DFT results

| Formula | Space group | Theory | Result | observed |
|---|---|---|---|---|
| Li4TiO4 (lithium orthotitanate) | Cmcm, no. 63 | r2SCAN | elastic tensor component C11 166 GPa; elastic tensor component C12 41.7 GPa; elastic tensor component C13 57.0 GPa; elastic tensor component C22 139 GPa; elastic tensor component C23 57.2 GPa; elastic tensor component C33 167 GPa | - |
| Ag5PS4Cl2 | Amm2, no. 38 | r2SCAN | elastic tensor component C11 73.8 GPa; elastic tensor component C12 40.5 GPa; elastic tensor component C13 40.9 GPa; elastic tensor component C22 84.5 GPa; elastic tensor component C23 43.9 GPa; elastic tensor component C33 51.8 GPa | - |
| alpha-elemental tin | Fd-3m, no. 227 | r2SCAN | elastic tensor component C11 66.8 GPa; elastic tensor component C12 31.0 GPa; elastic tensor component C44 32.8 GPa | C11 = 69 GPa (inelastic neutron scattering), C12 = 29.3 GPa (inelastic neutron scattering), C44 = 32 GPa (inelastic neutron scattering data) |
| La4TiO4Se4 | C2/m | r2SCAN | elastic tensor component C11 103 GPa; elastic tensor component C12 44.2 GPa; elastic tensor component C13 45.7 GPa; elastic tensor component C22 153 GPa; elastic tensor component C23 36.3 GPa; elastic tensor component C33 129 GPa | - |
| C12H10ClFN2O2 | P-1 | r²SCAN+rVV10 | elastic tensor component C11 21.3 GPa; elastic tensor component C12 6.6 GPa; elastic tensor component C13 5.2 GPa; elastic tensor component C22 16.8 GPa; elastic tensor component C23 15.0 GPa; elastic tensor component C33 29.4 GPa | - |
| Sr8Si11 | Imm2 | r2SCAN | elastic tensor component C11 89.5 GPa; elastic tensor component C12 32.1 GPa; elastic tensor component C13 28.5 GPa; elastic tensor component C22 91.0 GPa; elastic tensor component C23 22.8 GPa; elastic tensor component C33 93.3 GPa | - |
| Ba8Sb5Te | I-4, no. 82 | r²SCAN+rVV10 | elastic tensor component C11 62.5 GPa; elastic tensor component C12 15.1 GPa; elastic tensor component C13 14.7 GPa; elastic tensor component C33 62.0 GPa; elastic tensor component C44 13.5 GPa; elastic tensor component C66 14.4 GPa | - |
| LiHo3Ge2O8F2 | C2/c, no. 15 | r2SCAN | elastic tensor component C44 66.0 GPa; elastic tensor component C55 75.4 GPa; elastic tensor component C66 68.2 GPa; elastic tensor component C15 -7.1 GPa; elastic tensor component C25 -18.9 GPa; elastic tensor component C35 -7.3 GPa | - |
| NiPd4Al | Cmmm | r2SCAN | elastic tensor component C11 240 GPa; elastic tensor component C12 160 GPa; elastic tensor component C13 124 GPa; elastic tensor component C22 215 GPa; elastic tensor component C23 165 GPa; elastic tensor component C33 240 GPa | - |
| Pd2CuBi | Fm-3m | r2SCAN | elastic tensor component C11 133 GPa; elastic tensor component C12 126 GPa; elastic tensor component C44 31.0 GPa | - |
| SiPN3 | Cc, no. 9 | r2SCAN | elastic tensor component C11 256 GPa; elastic tensor component C12 76.4 GPa; elastic tensor component C13 29.5 GPa; elastic tensor component C22 409 GPa; elastic tensor component C23 53.9 GPa; elastic tensor component C33 373 GPa | - |
| Ca2Ta2O7 (calcium pyrotantalate) | Cmcm, no. 63 | r2SCAN | elastic tensor component C44 40.7 GPa; elastic tensor component C55 88.1 GPa; elastic tensor component C66 73.2 GPa | - |
| Hf10Si7 | P-31m, no. 162 | r2SCAN | elastic tensor component C11 288 GPa; elastic tensor component C12 93.1 GPa; elastic tensor component C13 74.0 GPa; elastic tensor component C33 268 GPa; elastic tensor component C44 81.8 GPa; elastic tensor component C15 17.6 GPa | - |
| Ag2PS3 | P212121 | r2SCAN | elastic tensor component C44 15.7 GPa; elastic tensor component C55 10.1 GPa; elastic tensor component C66 14.2 GPa | - |
| TaMnRuSn | F-43m | r2SCAN | elastic tensor component C11 397 GPa; elastic tensor component C12 155 GPa; elastic tensor component C44 129 GPa | - |
| Ag4Au5Ga | P-1, no. 2 | r2SCAN | elastic tensor component C24 -4.7 GPa; elastic tensor component C25 3.6 GPa; elastic tensor component C26 14.6 GPa; elastic tensor component C34 -7.9 GPa; elastic tensor component C35 -12.2 GPa; elastic tensor component C36 0.6 GPa | - |